Simulation summary

* Zn3N2O8 (P21/c): PBEsol hole effective mass (harmonic mean over directions) 1.762 m_0
* orthorhombic Ta2NbSi6 (C222): PBE V/N 14.6 Å3/atom
* tetragonal LiCuCl2 (P4/mmm): HSE06 theoretical energy gap 3.44 eV
* tetragonal MgZn2O3 (I-4m2), -0.5% biaxial strain in the (100) plane: PBEsol theoretical direct band gap 1.374 eV [expt.: MgZn2O3 (alloy, P63mc): band gap = 3.99 eV (film, optical transmission)]
* triclinic Sn3Ge3Si6N16 (P1): LDA theoretical energy gap 2.61 eV
* 8H-SiC (P63mc), -1% biaxial strain in the (0001) plane: MEAM (force field) elastic strain energy 3.557 meV atom⁻¹, average in-plane stress (tensile positive) -5.552 GPa
* monoclinic RbKVF6 (P21): r2SCAN maximum spin magnetic moment on a single atom 0.960 μB
* Ba6AgIn (P-6m2): MACE-MPA-0 (machine-learned potential) lowest zone-center optical phonon frequency (negative if imaginary) -37.04 cm⁻¹
* hexagonal CdZnSi (P-6m2), at 12 GPa: PBE V/N 16.7 Å3/atom
* monoclinic TiV3O8 (Cm), -3.6% biaxial strain in the (001) plane, other dimensions held: PET-OMat-S (machine-learned potential) elastic strain energy 42.51 meV atom⁻¹, average in-plane stress (tensile positive) -17.20 GPa
* Cd5Se2Te3 (I-4m2), +1.2% shear strain between [110] and [001]: bond-order (force field) elastic strain energy 0.328 meV atom⁻¹, shear stress σ_s 0.276 GPa
* cubic CaCu3Sn4O12 (Im-3), on the lattice of CaCu3Ru4O12: PBE theoretical energy gap 0.95 eV
* spinel MgGa2O4 (Fd-3m), -2% biaxial strain in the (001) plane: GFN1-xTB (tight binding) elastic strain energy 2.669 meV atom⁻¹, average in-plane stress (tensile positive) -2.003 GPa
* FeCoPd (P3m1): MACE-MPA-0 (machine-learned potential) (remark: without LO-TO splitting) highest optical phonon frequency at Γ 240 cm⁻¹
* cubic MnCoSn2 (Fm-3m): PBEsol (remark: not the ground state) a-axis length 6.310 Å, calculated density 9.287 g/cm3, average nearest-neighbor distance ⟨d_NN⟩ 2.732 Å, shortest Mn nearest-neighbour distance 2.732 Å, longest Mn–X distance (X = first-shell neighbor) 2.732 Å
* hexagonal K3P (potassium phosphide) (P63/mmc), +5.4% shear strain between [1-100] and [0001]: PBE (remark: doubtful: the gap is so narrow that the bands may be inverted) hole effective mass (harmonic mean over directions) 1.632 m_0
* YAl3O6 (R3): r2SCAN (remark: doubtful: it includes the strain energy of another functional's geometry) formation enthalpy -3.43 eV per atom
* monoclinic Cu2CeYSe4 (C2/m): PBEsol theoretical energy gap 0.00 eV
* monoclinic Pt4SiGe3 (Pm): PET-OMat-S (machine-learned potential) V/N 18.4 Å3/atom
* trigonal AlWCO (P3m1): WC average DOS within approximately ±0.2 eV of the Fermi level 0.431 states/eV per atom, average band velocity magnitude at E_F 3.288 10⁵ m/s
* Sc2O3 (C2/m): PBE calculated density 3.455 g/cm3, average nearest-neighbor distance ⟨d_NN⟩ 2.018 Å, a-axis length 13.17 Å, unit-cell parameter b 3.289 Å, length of lattice vector c 6.329 Å, lattice parameter β (conventional cell) 104.7 ° [expt.: Sc2O3 (Ia-3): density = 3.864 g/cm³ (powder, given as specific gravity)]
* TiSn2S6 (P-3m1): PBE+D3(BJ) formation enthalpy -0.81 eV per atom
* V2Mn2InO10 (C2/m): PBE+U formation enthalpy -2.03 eV per atom
* rhombohedral MnZnSn2O6 (R3): PET-OMat-S (machine-learned potential) G_Hill 44.11 GPa, Young's modulus (Voigt–Reuss–Hill average) 119.3 GPa, single-crystal elastic constant C11 253.2 GPa, single-crystal elastic constant C12 122.6 GPa, single-crystal elastic constant C13 81.89 GPa, single-crystal elastic constant C33 170.8 GPa
* orthorhombic CdVFeO4 (Pnma): PBE+U formation enthalpy -1.88 eV per atom
* tetragonal Ru2Ge3 (I4/mmm): RPBE net spin moment 0.18 μB/atom
* LuTaO4 (Cmmm): PBEsol (remark: doubtful) hole effective mass (harmonic mean over directions) 3.168 m_0
* cubic Cu2O (cuprous oxide) (Pn-3m), +6.75% shear strain between [001] and [110]: PBE (remark: without LO-TO splitting) highest optical phonon frequency at Γ 614 cm⁻¹ [expt.: unstrained Cu2O (cuprite, Pn-3m): highest zone-centre phonon = 605 cm⁻¹ (single crystal, infrared reflectance with Kramers-Kronig transformation)]
* monoclinic TaNbN2 (C2/m), -3% biaxial strain in the (001) plane: MACE-MPA-0 (machine-learned potential) V/N 10.4 Å3/atom
* tetragonal PtHg2 (P4/mmm), +3% uniaxial strain along [110]: WC (remark: doubtful) average band velocity magnitude at E_F 9.068 10⁵ m/s
* HfZrW2Mo2 (Imm2), +2.25% biaxial strain in the (001) plane, other dimensions held: PET-MAD-S 1.6 (machine-learned potential) elastic strain energy 21.12 meV atom⁻¹, average in-plane stress (tensile positive) 7.798 GPa
* cubic Na2Ca3Te4 (P-43m): LDA lowest zone-center optical phonon frequency (negative if imaginary) 36.38 cm⁻¹